First-principles data

1. Ga2AlN3 (space group Imm2): DD-RSH-CAM bandgap calculated with the DD-RSH-CAM functional 4.33 eV [expt.: Ga2AlN3 (alloy, P63mc): band gap = 4.09 eV (film, photoluminescence peak)]
2. 2H-SiC (space group P63mc): DD-RSH-CAM bandgap calculated with the DD-RSH-CAM functional 3.43 eV [expt.: band gap = 3.35 eV (2H, indirect)]
3. orthorhombic ZnSiN2: DD-RSH-CAM bandgap calculated with the DD-RSH-CAM functional 5.61 eV
4. AgTaF6 (space group Fm-3m): DD-RSH-CAM bandgap calculated with the DD-RSH-CAM functional 9.78 eV
5. GaAlN2 (space group P3m1), atoms: as cut: DD-RSH-CAM bandgap calculated with the DD-RSH-CAM functional 4.92 eV
6. Y3GaO6 (space group Cmc21): DD-RSH-CAM bandgap calculated with the DD-RSH-CAM functional 6.81 eV [expt.: band gap = 5.49 eV (powder, UV-visible absorption)]
7. SnBrF (space group P4/nmm), atoms: as cut: DD-RSH-CAM bandgap calculated with the DD-RSH-CAM functional 3.24 eV
8. Pb3(PO4)2 (space group C2/c): DD-RSH-CAM bandgap calculated with the DD-RSH-CAM functional 5.92 eV
9. Mg3Te2Se (space group Cmc21): DD-RSH-CAM bandgap calculated with the DD-RSH-CAM functional 4.05 eV
10. BaZnO2 (space group P3121): DD-RSH-CAM bandgap calculated with the DD-RSH-CAM functional 5.44 eV
11. CuCdAlS3 (space group C2221): DD-RSH-CAM bandgap calculated with the DD-RSH-CAM functional 3.26 eV
12. Co2Si-type Sr2Ge: DD-RSH-CAM bandgap calculated with the DD-RSH-CAM functional 0.75 eV
13. GaAlSb2 (space group R3m): DD-RSH-CAM bandgap calculated with the DD-RSH-CAM functional 1.11 eV
14. Hg2CdSe2S (space group Cmc21): DD-RSH-CAM bandgap calculated with the DD-RSH-CAM functional 0.89 eV
15. K3La(PO4)2 (space group P21/m): DD-RSH-CAM bandgap calculated with the DD-RSH-CAM functional 9.25 eV
16. BeCdGe2P4 (space group I-4): DD-RSH-CAM bandgap calculated with the DD-RSH-CAM functional 1.75 eV
17. Cd5TeS4 (space group I-4m2): DD-RSH-CAM bandgap calculated with the DD-RSH-CAM functional 1.70 eV [expt.: CdS0.8Te0.2 (alloy, wurtzite, P63mc): optical gap = 2.0 eV (film, direct allowed transition, optical transmission)]
18. CuAu-ordered Ga2AsP (space group P-4m2), against: water: DD-RSH-CAM bandgap calculated with the DD-RSH-CAM functional 1.91 eV [expt.: Ga2AsP (alloy, F-43m): band gap = 2.0 eV (300 K)]
19. chalcopyrite CuAlS2: DD-RSH-CAM bandgap calculated with the DD-RSH-CAM functional 3.90 eV [expt.: band gap = 3.5 eV (chalcopyrite, direct)]
20. MgZnS2 (space group Pna21): DD-RSH-CAM bandgap calculated with the DD-RSH-CAM functional 4.85 eV
21. Cs2PbO2 (space group P-1): DD-RSH-CAM bandgap calculated with the DD-RSH-CAM functional 3.82 eV
22. wadsleyite (Mg2SiO4) (space group Imma): DD-RSH-CAM bandgap calculated with the DD-RSH-CAM functional 8.89 eV [expt.: Mg2SiO4 (forsterite, Pnma): band gap = 8.8 eV (298 K, approximate value)]
23. dolomite-type MgSn(BO3)2: DD-RSH-CAM bandgap calculated with the DD-RSH-CAM functional 7.93 eV
24. MgAl2SiN4 (space group I-42m): DD-RSH-CAM bandgap calculated with the DD-RSH-CAM functional 5.50 eV
25. Ag3InGa2S6 (space group I-4): DD-RSH-CAM bandgap calculated with the DD-RSH-CAM functional 2.57 eV
26. Na4SeS (space group P4/mmm): DD-RSH-CAM bandgap calculated with the DD-RSH-CAM functional 4.74 eV
27. K4P2O7 (space group P63/mmc): DD-RSH-CAM bandgap calculated with the DD-RSH-CAM functional 8.55 eV
28. orthorhombic MgGeN2: DD-RSH-CAM bandgap calculated with the DD-RSH-CAM functional 4.86 eV [expt.: MgGeN2 (Pna21): band gap = 4.28 eV (film, optical transmittance)]
29. BiSiTe3 (space group P-31m): DD-RSH-CAM bandgap calculated with the DD-RSH-CAM functional 0.95 eV [expt.: BiSiTe3 (R-3): band gap = 0.25 eV (infrared absorption edge)]
30. scheelite-type BaWO4 (space group I41/a): DD-RSH-CAM bandgap calculated with the DD-RSH-CAM functional 8.20 eV
31. Bi2SnTe4 (space group R-3m): DD-RSH-CAM bandgap calculated with the DD-RSH-CAM functional 0.52 eV
32. ZnBeSi2N4 (space group Pc): DD-RSH-CAM bandgap calculated with the DD-RSH-CAM functional 6.86 eV